orthorhombic Al6 Nb4 Si3 Zn3 (Pmm2) was studied in MACE-MPA-0 (machine-learned potential), where its V/N equals 15.0 Å³ per atom. tetragonal La3 N3 O4 Ti2 (I-4m2) (-3% biaxial strain in the (001) plane) was studied in PBEsol, where its V/N equals 12.6 Å³ per atom. Within PBE+D3(BJ), monoclinic As1 Bi4 I1 Te4 (C2/m) is found to have a V/N of 32.9 Å³ per atom. Within MACE-MPA-0 (machine-learned potential), tetragonal O2 Te1 V2 (I4_1md) (at 10 GPa) is found to have a V/N of 15.1 Å³ per atom. In the lab, unstrained TiS2 (P-3m1) shows a volume of 18.96 Å³/atom (diffraction). trigonal TiS2 (titanium disulfide) (P-3m1) (+2.4% uniaxial strain along [1-100]) was studied in PBE+D3(BJ), where its V/N equals 18.3 Å³ per atom. When ZnAl2S4 (Fd-3m) is measured, the volume is 17.88 Å³/atom (diffraction). Within PBEsol, spinel zinc thioaluminate is found to have a V/N of 17.7 Å³ per atom. orthorhombic Ag1 Au1 Sn8 (C222) was studied in r2SCAN, where its V/N equals 25.6 Å³ per atom. Within PBEsol, orthorhombic Co1 Fe2 (Fmmm) (+0.75% biaxial strain in the (010) plane) is found to have a V/N of 11.0 Å³ per atom.